{"formula": "monoclinic ordered Ba0.5Sr0.5S3", "sg": "#5", "case": "superlattice period 1 + 1", "xc": "HSE06", "volume [A^3/atom]": 27.2}
{"formula": "tetragonal VCuIn", "sg": "#129", "xc": "PBEsol", "volume [A^3/atom]": 15.0}
{"formula": "monoclinic ordered Ba0.5Sr0.5CdBiH", "sg": "#11", "case": "superlattice period 2 + 2", "xc": "r2SCAN", "volume [A^3/atom]": 25.4}
{"formula": "4H-ZnSe", "sg": "P63mc", "xc": "r2SCAN", "volume [A^3/atom]": 22.7, "experiment": "ZnSe (F-43m): volume 22.76 Å³/atom (diffraction)"}
{"formula": "Cs2PtH2", "sg": "I4/mmm", "xc": "PBEsol", "volume [A^3/atom]": 24.9}
{"formula": "trigonal AgInSeS", "sg": "#156", "case": "superlattice period 3 + 3", "xc": "PBEsol", "volume [A^3/atom]": 20.4}
{"formula": "rhombohedral AgInSe2 (silver indium selenide)", "sg": "#160", "xc": "PBEsol", "volume [A^3/atom]": 27.5, "experiment": "AgInSe2 (I-42d): volume 27.27 Å³/atom (diffraction)"}
{"formula": "SrCaMgPAs", "sg": "Cmc21", "xc": "PBEsol", "volume [A^3/atom]": 25.3}
{"formula": "tetragonal ordered Sr0.5Ca0.5F2", "sg": "#123", "case": "superlattice period 3 + 3", "xc": "PET-MAD-S 1.6 (machine-learned potential)", "volume [A^3/atom]": 14.8}
{"formula": "TiTcPdAl", "sg": "F-43m", "xc": "PBEsol", "volume [A^3/atom]": 14.2}
{"formula": "orthorhombic ordered ZnTe0.25S0.25Se0.5", "sg": "#17", "case": "superlattice period 2 + 2", "xc": "PBEsol", "volume [A^3/atom]": 22.8}
{"formula": "triclinic ordered Sc3Hf0.5Zr0.5", "sg": "#2", "case": "superlattice period 2 + 2", "xc": "PBEsol", "volume [A^3/atom]": 23.1}
{"formula": "hexagonal V2InC", "sg": "#194", "xc": "PBEsol", "volume [A^3/atom]": 13.0}
{"formula": "trigonal SnZnSSe", "sg": "#156", "xc": "r2SCAN+rVV10", "volume [A^3/atom]": 25.6}
{"formula": "cubic Hf6PtPd", "sg": "#200", "xc": "r2SCAN", "volume [A^3/atom]": 19.6}
{"formula": "orthorhombic Ag5Pd5Sn2", "sg": "#47", "case": "superlattice period 1 + 1", "xc": "LAK", "volume [A^3/atom]": 18.4}
{"formula": "orthorhombic ZnHg2TeSe2", "sg": "#36", "xc": "r2SCAN", "volume [A^3/atom]": 29.1}
{"formula": "rock-salt indium monoselenide", "sg": "#225", "xc": "rSCAN", "volume [A^3/atom]": 25.2}
{"formula": "monoclinic NbMoAs4", "sg": "#13", "case": "superlattice period 2 + 2", "xc": "MACE-MPA-0 (machine-learned potential)", "volume [A^3/atom]": 17.5}
{"formula": "wolframite-type magnesium tungstate", "sg": "#13", "xc": "PBEsol", "volume [A^3/atom]": 10.9, "experiment": "volume 11.00 Å³/atom (diffraction)"}
{"formula": "monoclinic Mg2YLuAu4Zn4", "sg": "#10", "case": "superlattice period 1 + 1", "xc": "SevenNet-l3i5 (machine-learned potential)", "volume [A^3/atom]": 19.4}
{"formula": "IrGe", "sg": "P63/mmc", "xc": "SOGGA", "volume [A^3/atom]": 15.9, "experiment": "IrGe (Pnma): volume 15.37 Å³/atom (diffraction)"}
{"formula": "Ti2SeS", "sg": "P-6m2", "case": "1 + 1 superlattice", "xc": "PBEsol", "volume [A^3/atom]": 15.4}
{"formula": "hexagonal YPtNiIn", "sg": "#186", "xc": "r2SCAN", "volume [A^3/atom]": 19.0}